Al5As3P2 (Imm2) (cell parameters taken from Ga5P2As3) was studied in HSE06 hybrid DFT, where its computed minimum direct band gap equals 2.165 eV.
LaOPZn (R-3m) (under uniaxial strain of -1.5% in the [11-20] direction) was studied in AM05, where its computed minimum direct band gap equals 1.242 eV. Experiment gives unstrained LaOPZn (P4/nmm) a band gap of 1.5 eV (approximate).
In2SSe5Y2 (Cm) was studied in HSE06+D3(BJ), where its computed minimum direct band gap equals 1.381 eV.
Cu2GeS3 (Cmc21) was studied in DFT-LDA, where its computed minimum direct band gap equals 0.396 eV. As measured, Cu2GeS3 (Cc) has a band gap of 1.59 eV (exciton photoluminescence).
2H-WSe2 (P63/mmc) was studied in BEEF-vdW, where its computed minimum direct band gap equals 1.486 eV. In the lab, it shows a smallest direct gap of 1.62 eV (spectroscopic ellipsometry).
Within DSH, CaFH2Rb (P4/mmm) (under uniaxial strain of -0.8% in the [100] direction) is found to have a computed minimum direct band gap of 6.149 eV.
Cl5Cs2In (I4mm) was studied in HSE06 hybrid DFT, where its computed minimum direct band gap equals 4.934 eV.
GaHg2NaS4 (I-42m) was studied in DFT-LDA, where its computed minimum direct band gap equals 0.801 eV.
Pb2SeSnTe2 (Imm2) was studied in DD-r2SCANH, where its computed minimum direct band gap equals 0.540 eV.
CaPb2SnTe4 (P2/m) (under uniaxial strain of +2.4% in the [001] direction) was studied in DFT (PBEsol), where its computed minimum direct band gap equals 0.484 eV.
Within HSE06 hybrid DFT, AlGaIn2Se4 (P1) (+1.6% equibiaxial strain in (001), other strain components zero) is found to have a computed minimum direct band gap of 1.438 eV.
Cd2Zn2SeTe3 (Cm) was studied in DD-r2SCANH, where its computed minimum direct band gap equals 1.730 eV.
Within sX-LDA, hexagonal Si2W (P6222) (under uniaxial strain of -1% in the [1-100] direction) is found to have a computed minimum direct band gap of 0.931 eV.
Within DD-r2SCANH, C2GeSi (P-4m2) (at 4 GPa) is found to have a computed minimum direct band gap of 2.926 eV.
Within HSE06 hybrid DFT, Br2ClNa3 (P-3m1) is found to have a computed minimum direct band gap of 5.403 eV.
Na3As-type Na3Sb was studied in GW (G0W0@PBE), where its computed minimum direct band gap equals 1.047 eV. Experiment gives Na3Sb (P63/mmc) a band gap of 1.1 eV (α).
BaCO3 (Ama2) (cell parameters taken from SrCO3) was studied in DD-r2SCANH (remark: doubtful: a control may not isolate what it is meant to, or may not be quite as described), where its computed minimum direct band gap equals 8.062 eV.
orthorhombic SeSn (Pnma) (+6.75% shear, axes [010] and [100]) was studied in HSE06 hybrid DFT, where its computed minimum direct band gap equals 1.336 eV. Experimentally, unstrained SeSn (orthorhombic (GeS-type, Pnma)) has a smallest direct gap of 1.07 eV (single crystal, 20 K, photoreflectance).
AlNaSe2 (P-3m1) was studied in DSH, where its computed minimum direct band gap equals 3.625 eV.
Within TPSSh, AlGa2P2Sb (Cm) (+2% equibiaxial strain in (100), other strain components zero) is found to have a computed minimum direct band gap of 1.549 eV.
Within HSE06 hybrid DFT, As4B4InN (R3m) (+1.2% (10-10) biaxial strain) is found to have a computed minimum direct band gap of 0.814 eV, a strain-induced change in total energy of 4.230 meV per atom and a mean in-plane stress (negative in compression) of 3.928 GPa.
Within HSE06 hybrid DFT, AlGaIn2S4 (I-4) is found to have a computed minimum direct band gap of 2.525 eV.
Within evGW0@r2SCAN, Cd3MgS4 (P3m1) is found to have a computed minimum direct band gap of 2.774 eV.
CaN4SrTi2 (P4mm) was studied in LDA (VWN), where its computed minimum direct band gap equals 0.706 eV.